compound, symmetry, case, method, remark, result, measured
tetragonal AgAu₃(100) surface, #139, t_film = 4.1 Å, PBEsol, -, work function 5.12 eV, -
orthorhombic SrLi₂PH, #63, -, PET-OMAD-S (machine-learned potential), -, elastic Debye temperature 441.6 K, -
tetragonal NiPt₃Zr₂Si₄, #115, "neutral Si vacancy (site 2 of 3), 40-site supercell", r2SCAN, -, density of states within about 0.4 eV of the Fermi level 0.444 states/eV per atom, -
trigonal TeP₂O₆Cl₂, #147, -, rev-vdW-DF2, -, formation energy -1.63 eV per atom, -
double perovskite BiLuSr₂O₆(010) surface, -, t_film = 5.9 Å, r2SCAN, -, surface energy 1.23 J/m², -
ZrI₂, -, "Br dopant on an I site (site 1 of 2) in a sheet, on 1 of 24 sublattice sites", HSE06, -, lattice constant a 3.724 Å; lattice constant b 6.865 Å; height between the outermost atoms 4.425 Å; mean distance from the doped site to its 3 nearest neighbours 2.746 Å; change in area per atom -0.470 %, -
cubic MoBaO₃, -, -, PBEsol, -, density of states within about 0.4 eV of the Fermi level 0.389 states/eV per atom, -
hexagonal GaYO₃, #185, "As dopant on a Ga site, on 1 of 6 sublattice sites", r2SCAN, -, computed widest gap near the Fermi level 2.451 eV; computed gap between filled and empty levels 2.451 eV, -
monoclinic AuPO₄, #15, -, r2SCAN, doubtful, hole mass (harmonic mean over directions) 2.313 m_e, -
tetragonal RhCs₄O₄(100) surface, #87, t_film = 17.2 Å, HSE06, not the ground state, largest spin moment on one atom 1.546 μB, -
trigonal PtRh₂Mn₃(101̄0) surface, #164, t_film = 11.1 Å, HSE06, -, density of states within about 0.2 eV of the Fermi level 0.240 states/eV per atom; spin polarisation near the Fermi level -15.55 %; largest spin moment on one atom 4.466 μB, -
monoclinic CuI₂Br, #11, -, r²SCAN+D3(BJ)-ATM, -, electron effective mass 1.82 electron masses, -
Rb3Li3ZnCd2S6, F222, -, HSE06, -, formation energy -1.18 eV per atom, -
cubic Y₂SrO₄, #227, "Ca dopant on an Y site, on 1 of 8 sublattice sites", LDA, doubtful: it includes the strain energy of another functional's geometry, substitution energy 4.05 eV, -
orthorhombic Co₂LaAsN(100) surface, #63, t_film = 3.7 Å, r²SCAN+rVV10, -, computed band gap 0.00 eV, "bulk Co2LaAsN (Cmcm): band gap 0 eV (metallic, no gap)"
Rh2AuIn, P4/mmm, "Ga substituting for Au, 25% Ga", PBEsol+DMFT, -, largest lasting moment of a d shell in the paramagnet 0.119 μB; largest instantaneous moment of a d shell 1.178 μB, -
rhombohedral Ir₃La₈(0001) surface, #148, t_film = 8.1 Å, PBEsol, -, work function 2.36 eV, -
TiMoSn, I4/mmm, "neutral Sn vacancy, 30-atom cell", LAK, -, density of states within about 0.4 eV of the Fermi level 0.719 states/eV per atom, -
BaAgAuSnSe4, C2, "neutral Sn vacancy, 32-atom cell, from the pure elements", PBEsol, -, formation energy 3.47 eV, -
rhombohedral Co₂Sb₃(101̄1) surface, #167, t_film = 7.9 Å, v2-sregTM, -, work function 4.65 eV, -
Ba2FeNbO6, Fm-3m, -, CHGNet 0.3.0 (machine-learned potential), not the ground state, longitudinal speed of sound in a polycrystal 5.701 km/s; transverse speed of sound in a polycrystal 2.952 km/s; elastic Debye temperature 409.4 K, -
tetragonal Al₂CoIr(110) surface, #123, t_film = 8.3 Å, r2SCAN, -, work function 4.96 eV, -
GeSiC, Cm, -, optPBE-vdW, -, density of states within about 0.4 eV of the Fermi level 0.112 states/eV per atom, -
rhombohedral Pt₂HfS₆, #148, "2D sheet, 1-layer-thick film", GW (G0W0@PBEsol), -, computed band gap 2.84 eV, -